Simulation summary

PdSnS₄ (palladium tin sulfide) (P2/m, no. 10)
functional: r2SCAN+D3(BJ)
remark: doubtful: it includes the strain energy of another functional's geometry
formation energy per atom: -0.46 eV atom⁻¹

C₂H₉N₄O₄Bi (Cc, no. 9)
functional: rVV10
mh* (harmonic average over directions): 2.939 m_e

intermetallic ZrCu₄Zn (F4̄3m, no. 216)
functional: r²SCAN
lattice constant a: 6.878 Å
crystal density: 8.385 g/cc
average nearest-neighbor distance ⟨dNN⟩: 2.565 Å

K₂SeCl₂Br₄ (I4/m, no. 87)
functional: MACE-MPA-0+D3(BJ) (machine-learned potential)
formation energy per atom: -1.27 eV atom⁻¹

Ga₂In₂Sb₃As (R3m, no. 160)
functional: PET-OMAD-S (machine-learned potential)
remark: without LO-TO splitting
highest-frequency Γ mode without LO–TO splitting: 214 cm⁻¹

Sr2BaAsPO8 (R3m)
functional: DFT-LDA
calculated smallest valence-to-conduction band gap at the same k-point: 4.479 eV

CsRb₂CoO₄ (cesium rubidium cobalt oxide) (I4̄m2, no. 119)
functional: r²SCAN
formation energy per atom: -1.34 eV atom⁻¹

Ba₃Al₂O₆ (barium aluminum oxide) (I4/mmm, no. 139)
functional: SevenNet-0 (machine-learned potential)
mean atomic volume: 15.2 Å³/atom

CrB (Cmcm), +4.5% shear strain between [001] and [010]
functional: HSE
calculated band gap: 0.00 eV
lab value: unstrained CrB (orthorhombic, Bf type, Cmcm): band gap = 0 eV (metallic, no gap)

monoclinic CdSiO₃, uniaxial strain ε = -1% along [010]
functional: r²SCAN
remark: doubtful
mh* (harmonic average over directions): 4.396 m_e

Nb₃TiSSe₇ (Pm, no. 6)
functional: HSE06+D3(BJ)
remark: doubtful: a missing or small moment may come from starting with too little spin, or none
largest on-site spin moment: 0.498 Bohr magnetons

intermetallic CoNi₄ (I4/mmm, no. 139)
functional: HSE
density of states N(E) averaged over approximately EF ± 0.2 eV: 0.451 states/eV per atom
spin polarization near EF: -59.66 %
largest on-site spin moment: 2.141 Bohr magnetons

Mn13Co2 (C2/m), at 7.5 GPa
functional: GGA-PBEsol
remark: doubtful
net spin moment: 0.06 Bohr magnetons per atom

Rb2PdH6 (Fm-3m), -0.5% biaxial strain in the (001) plane
functional: PET-OMat-S+D3(BJ) (machine-learned potential)
strain energy per atom: 0.065 meV/atom
avg. in-plane stress (+ = tension): -0.132 GPa

LiLu2NbO6 (P21/c)
functional: GGA-PBEsol
remark: without LO-TO splitting
highest-frequency Γ mode without LO–TO splitting: 722 cm⁻¹

Zn4Hg3Se3Te4 (R3m), -1% biaxial strain in the (0001) plane
functional: SG4
mean atomic volume: 27.8 Å³/atom

intermetallic LaFe₄Al₈ (I4/mmm, no. 139), (110)-layered antiferromagnetic order
functional: r²SCAN
density of states N(E) averaged over approximately EF ± 0.4 eV: 0.547 states/eV per atom
largest on-site spin moment: 2.159 Bohr magnetons
energy relative to the ferromagnetically initialized state: 6.06 meV per Fe atom

rhombohedral NiLaO₃, uniaxial strain ε = +2.4% along [11̄00]
functional: r²SCAN
strain energy per atom: 2.786 meV/atom
uniaxial tensile stress (negative in compression): 4.251 GPa

Pd3Fe (P63/mmc)
functional: PET-OMat-S (machine-learned potential)
formation energy per atom: -0.10 eV atom⁻¹
lab value: Pd3Fe (Pm-3m): formation enthalpy = -63.99 kJ/mol (high-temperature direct synthesis calorimetry)

FeCoSe3 (Cmc21)
functional: BLYP
remark: doubtful: it includes the strain energy of another functional's geometry
formation energy per atom: -0.02 eV atom⁻¹

NbCsI₅Cl (P1, no. 1), lattice parameters set to RbNbI₅Cl values
functional: evGW0@r2SCAN
calculated band gap: 1.85 eV

intermetallic Ti₃Pt (Cmcm, no. 63)
functional: PET-OMat-S (machine-learned potential)
minimum optical phonon frequency ω_min at the Γ point (imaginary modes negative): 35.28 cm⁻¹

Y2ScInN4 (C2/m)
functional: GGA-PBEsol
formation energy per atom: -1.39 eV atom⁻¹

TiWO5 (Pmc21)
functional: GGA-PBEsol
elastic-constant Debye temperature TD: 241.4 K